Calculated properties

At the r2SCAN+rVV10 level, monoclinic Rb2PbPuTe4 (No. 10) shows a ΔEf of -1.1 eV per atom.
At the r2SCAN level, CaZn2Al2 (I4/mmm) shows a Zn 3d orbital occupancy per atom of 9.9, a centroid of the occupied Zn 3d PDOS (EF = 0) of -7.56 eV, an Al 3p orbital occupancy per atom of 2.9 and a centroid of the occupied Al 3p PDOS (EF = 0) of -3.01 eV.
At the r2SCAN level, monoclinic Ag5SF2 (No. 8) shows a density of states at the Fermi energy of 0.14 per eV per atom.
According to r2SCAN, double perovskite Ba2DyReO6 has a real permittivity ε′ at 633 nm of 2.7 and an ε2 at 633 nm of 0.06.
According to r2SCAN+U, TlFe(AsO4)2 (I-4m2) has a net magnetic moment μ of 0.0 μB/atom.
At the r2SCAN+rVV10 level, triclinic C12H8BrClN2O4 (No. 2) shows a hull distance of 399 meV per atom, an atomization energy per atom of 5.00 eV per atom and a mass per unit volume of 1.90 g/cc.
In the lab, NiSe2 (Pnnm) shows a density of 6.72 g/cm³ (kullerudite, calculated from cell, X-ray). At the r2SCAN level, marcasite-type NiSe2 shows a hull distance of 0.0 meV per atom, an atomization energy per atom of 3.56 eV per atom and a mass per unit volume of 6.42 g/cc.
At the r2SCAN+rVV10 level, LiPaZrSe4 (Imma) shows an average Bader volume of Li of 3.9 Å³, an average Bader volume of Pa of 21.2 Å³, an average Bader volume of Zr of 14.6 Å³ and an average Bader volume of Se of 35.5 Å³.
According to r2SCAN, orthorhombic Tm2Ni2Al (No. 71) has a magnitude of the Al quadrupole coupling constant of 7.82 MHz and a position of the highest-frequency peak in the aluminum NQR spectrum of 2.21 MHz.
According to r2SCAN, tetragonal Fr3PdF7 (No. 127) has a mean atomic volume of 22 Å^3/atom.
At the HSE06 level, trigonal CsRb2Sb2Cl9 (No. 164) shows a calculated smallest direct band-gap energy Eg,dir of 2.93 eV, a calculated energy gap including spin-orbit interaction of 2.55 eV and a calculated direct band gap with SOC of 2.74 eV.
According to r2SCAN, monoclinic CsRu(SO4)2 (No. 12) has a net magnetic moment μ of 0.0 μB/atom.
According to r2SCAN+rVV10, tetragonal Ca8BiAs5 (No. 82) has an average Bader volume of Ca of 14.7 Å³, an average Bader volume of Bi of 46.6 Å³ and an average Bader volume of As of 40.2 Å³.
Experimentally, LiGe (I41/a) has a volume of 17.23 Å³/atom (293 K, diffraction). At the r2SCAN level, tetragonal LiGe (No. 88) shows a mean atomic volume of 17 Å^3/atom.
At the r2SCAN+U level, monoclinic MgNiP4O12 (No. 15) shows a main component Vzz of the EFG tensor at Mg of 0.68 ×10²¹ V/m², an electric field gradient asymmetry η at the magnesium nucleus of 0.41, a magnitude of the Mg quadrupole coupling constant of 3.28 MHz, a position of the highest-frequency peak in the magnesium NQR spectrum of 0.955 MHz, a main component Vzz of the EFG tensor at Ni of -2.56 ×10²¹ V/m² and an electric field gradient asymmetry η at the nickel nucleus of 0.04.
According to r2SCAN, orthorhombic ScAg2Zn10 (No. 69) has an interband imaginary permittivity ε″ at 0.5 eV of 94, an interband imaginary permittivity ε″ at 0.75 eV of 67, an interband imaginary permittivity ε″ at 1 eV of 47, an interband imaginary permittivity ε″ at 1.25 eV of 29, an interband imaginary permittivity ε″ at 1.5 eV of 22 and an interband imaginary permittivity ε″ at 2 eV of 18.
According to r2SCAN, lithium gallosilicate bromide sodalite (Li4Ga3Si3O12Br) has a valence-band separation Ev1 − Ev2 of 0.00 eV.
At the r2SCAN+U+rVV10 level, CsNiRhBr6 (P312) shows a net magnetic moment μ of 0.2 μB/atom.
According to r2SCAN + SOC, tetragonal RbGeBr2Cl (No. 123) has a spin-orbit-induced spin splitting in the valence band of 0.00 meV, a spin-splitting parameter α of the valence band of 0.00 eV Å, a spin-splitting energy ΔE (CB) of 0.00 meV and a spin-splitting strength α in the conduction band of 0.00 eV Å.
At the r2SCAN+rVV10 level, tetragonal GaPSe4 (No. 112) shows a CBM effective mass of 0.76 mₑ.
At the r2SCAN level, Nb2NiSn (P4/mmm) shows a mean atomic volume of 17 Å^3/atom.
According to r2SCAN+U shifted to the HSE06 gap, tetragonal LaCeO2Cl2 (No. 99) has a refractive index extrapolated to infinite wavelength of 1.92, a high-frequency dielectric constant of 3.69, a RI at 589 nm of 1.95, a double refraction at long wavelengths of 0.031, a birefringence Δn at 589 nm of 0.032 and an Abbe value of 51.
At the r2SCAN level, orthorhombic Sr2Ir3Al9 (No. 63) shows an unscreened free-carrier plasma energy ħω_p of 3.15 eV, a minimum principal-axis bare plasma energy ħω_p,min of 1.47 eV, a first (lowest) plasmon energy of 16.13 eV, a solar absorptance at zero transmittance of 52 %, a daylight transmission at 10 nm thickness of 30 % and a spectral width of the indefinite-permittivity range of 0.00 eV.
According to r2SCAN+rVV10, monoclinic Ca6Se5 (No. 12) has a bulk elastic modulus of 46 GPa.